{"formula": "Ba2CuPdO4", "sg": "P21/m", "xc": "r²SCAN+rVV10", "density [g/cm³]": 6.34, "cohesive energy [eV/atom]": 4.90}
{"formula": "CoZn", "sg": "P4/mmm", "xc": "r2SCAN", "computed band gap [eV]": 0.0}
{"formula": "Al3BC3", "sg": "P63/mmc", "xc": "r2SCAN", "shear modulus [GPa]": 62.5, "Young's modulus [GPa]": 166, "observed": "Al3BC3 (phase not stated): shear modulus 64 GPa (ceramic), Young's modulus 163 GPa (ceramic)"}
{"formula": "VMnB2", "sg": "Amm2", "xc": "r2SCAN", "volume [Å³ per atom]": 9}
{"formula": "GdTa2V2C5", "sg": "R-3m", "xc": "r2SCAN", "energy of formation [eV per atom]": -0.5}
{"formula": "Nb3S7", "sg": "P-3", "xc": "r2SCAN", "energy of formation [eV per atom]": -1.0}
{"formula": "beta-BaZn2As2", "xc": "HSE06 with spin-orbit coupling", "computed band gap [eV]": 0.2, "observed": "band gap 0.23 eV (tetragonal ThCr2Si2-type (beta), ceramic, four-probe dc conductivity)"}
{"formula": "Tl3CaBr5", "sg": "Pnma", "case": "no spin", "xc": "r²SCAN+rVV10", "volume [Å³ per atom]": 35}
{"formula": "FeRuIr", "sg": "Amm2", "case": "transition: Néel", "xc": "PBE force theorem, mean field", "mean-field Néel temperature by the force theorem [K]": 754}
{"formula": "Y4Cu3Al5", "sg": "Amm2", "xc": "r2SCAN", "shear modulus [GPa]": 54, "Young's modulus [GPa]": 135}
{"formula": "Rb5Au3O2", "sg": "Pbam", "xc": "PBE", "volume [Å³ per atom]": 32, "observed": "volume 29.92 Å³/atom (diffraction)"}
{"formula": "MgMnO2", "sg": "C2/c", "xc": "PBE+U", "density [g/cm³]": 4.37}
{"formula": "CrMnSb2", "sg": "Pmma", "xc": "PBE", "largest atomic moment [μB]": 3.18, "magnetisation [T]": 0.48, "size of the spin polarisation at Fermi level [%]": 11, "lead of parallel spins over the best other order [meV per magnetic atom]": -7}
{"formula": "Na2BeGeO4", "sg": "I-4", "case": "vacancy: Na1", "xc": "two-component LDA, unrelaxed", "positron lifetime with Na1 missing [ps]": 229}
{"formula": "Mn2TaN3", "sg": "Cc", "xc": "r2SCAN", "energy of formation [eV per atom]": -0.9}
{"formula": "hexagonal mercury(II) oxide", "sg": "P3121", "xc": "r²SCAN+rVV10", "net moment [μB per atom]": 0.0}